* YSb3Se6 (space group P21/c), (011) surface: r2SCAN surface formation energy 0.21 J m⁻²
* trigonal AgBi5Te2 (space group P-3m1): r2SCAN+rVV10 bulk modulus B0 36 GPa
* cubic RbBiO3 (space group Pn-3): r2SCAN E_f -1.26 eV/atom
* rhombohedral CaAu3HgBi (space group R3m): r2SCAN elastic shear modulus 21 GPa, Young's modulus of elasticity 57 GPa
* hexagonal C14H3F4 (space group P-6): r2SCAN energy width ΔE of the transparent range above the lowest plasmon resonance 1.20 eV, spectral width of the hyperbolic region 1.44 eV, chroma C* 22, CIELAB L* 24, CIELAB red–green component 8, b* -20
* cubic Fe3Ni (space group Pm-3n), (100)-oriented surface: r2SCAN surface formation energy 2.39 J m⁻²
* hexagonal Ti5Ge3 (space group P63/mcm): r2SCAN E_f -0.75 eV/atom; vs observed: formation enthalpy = -558 kJ/mol (give or take 0.052, by the third law with an estimated entropy, at 298 K, by Knudsen effusion mass spectrometry)
* Mg2In2SeS4 (space group P-3m1): r2SCAN+rVV10 elastic shear modulus 20 GPa, Young's modulus of elasticity 53 GPa
* CsDy3Se5 (space group Pnma): r2SCAN+rVV10 (remark: 4f levels left out) theoretical electronic band gap 1.63 eV
* rhombohedral PbHfS3 (space group R3c): r2SCAN+rVV10 elastic shear modulus 31 GPa, Young's modulus of elasticity 81 GPa
* tetragonal ordered GaSb0.5P0.5 (space group I-42d), temperature: 300: Boltzmann equation in r2SCAN average lattice thermal conductivity at 300 K from the Boltzmann transport equation with r2SCAN 27.84 W/(m K), minimum principal component of κph(300 K) from the BTE at the r²SCAN level 25.95 W/(m K), ratio of maximum to minimum directional lattice thermal conductivity at 300 K from the Boltzmann transport equation with the r2SCAN functional 1.11, r2SCAN BTE mode-averaged phonon linewidth normalized by frequency at 300 K 0.50 %, coherence fraction κC/(κP + κC) at 300 K from r2SCAN BTE calculations 0.47 %
* orthorhombic Cu2SO4 (space group Fddd), temperature: 600, bands: hse06, carriers: holes, doping: 19: AMSET without the carriers' screening of phonons (r2SCAN's bands fitted to HSE06's, with spin-orbit coupling) μh (AMSET, 600 K) 0.0 cm²/Vs, AMSET hole mobility along the second-best axis at 600 K 0.0 cm²/Vs, POP share of the total hole scattering rate at 600 K (pure crystal) 92 %, Fröhlich scattering rate for holes in the pristine material at 600 K 1301.4 per ps, hole drift mobility μ computed using AMSET at a carrier density of 10¹⁹ cm⁻³ and 600 K 0.0 cm²/Vs, electrical conductivity σ computed with AMSET for 10¹⁹ cm⁻³ hole doping at 600 K 0.00 S/cm
* rhombohedral Zn3TeO6 (space group R-3), (14-50)-oriented surface: r2SCAN surface formation energy 1.03 J m⁻²
* monoclinic W2ReO8F (space group C2/m): PBEsol E_f -2.13 eV/atom
* rhombohedral CoNi4Be8 (space group R-3m): PBEsol direction-averaged CLTE (PBEsol, full QHA, T = 300 K) 11.0 ×10⁻⁶ K⁻¹, fraction of the positive contribution to thermal expansion canceled by modes with negative Grüneisen parameters at 300 K (PBEsol) 0.00 %
* monoclinic Hg2VO3 (space group C2/m): r2SCAN net magnetization 0.00 μ_B/atom
* Pb5Bi4Sn2Te13 (space group P-1), temperature: 600, bands: hse06, carriers: electrons, doping: 19: perturbation theory (r2SCAN) electronic contribution to the dielectric constant as entered in AMSET 26.2
* monoclinic Ca2VWO6 (space group P21/c): r2SCAN+U ρ_calc 5.85 g/cm^3
* trigonal GeSbTe (space group P3m1), (0001)-oriented surface: r2SCAN surface formation energy 0.08 J m⁻²
* tetragonal spinel Cu2GeO4: r2SCAN+U ρ_calc 5.88 g/cm^3, energy relative to competing phases 16 meV/atom
* MnIr2Se4 (space group Fd-3m), temperature: 300: Boltzmann equation in r2SCAN (remark: without scattering by spins) lattice thermal conductivity (κxx + κyy + κzz)/3 at 300 K in r2SCAN 17.9 W/(m K), minimum principal component of κph(300 K) from the BTE at the r²SCAN level 17.90 W/(m K), ratio of maximum to minimum directional lattice thermal conductivity at 300 K from the Boltzmann transport equation with the r2SCAN functional 1.00
* Fe2SiO4 (space group Pnma): r2SCAN+U (remark: without scattering by spins) lattice thermal conductivity along the a axis at 300 K from the Boltzmann transport equation with r2SCAN+U 2.23 W/(m K), r2SCAN+U BTE mean phonon thermal conductivity at 300 K neglecting phonon-isotope scattering 4.07 W/(m K); vs observed: thermal conductivity = 3.16 W/(m K) (fayalite, 293 K)
* tetragonal Be2GeS4 (space group I-4), (103)-oriented surface: r2SCAN (remark: may be polar) surface formation energy 0.70 J m⁻²
* VO2F (space group Cc): r2SCAN+U, of the electrons alone, at long wavelengths double refraction 0.521, index of refraction 2.207